Simulation summary

Within PET-OMat-S (machine-learned potential), WTiZrC [P-6m2] is found to have a lowest zone-center optical phonon frequency (negative if imaginary) of -36.18 cm⁻¹.
boron nitride [P-6m2] (-1% biaxial strain in the (0001) plane) was studied in rev-vdW-DF2, where its mean atomic volume equals 8.7 Å3/atom. In experiments on unstrained BN (F-43m), the volume is 5.91 Å³/atom (diffraction).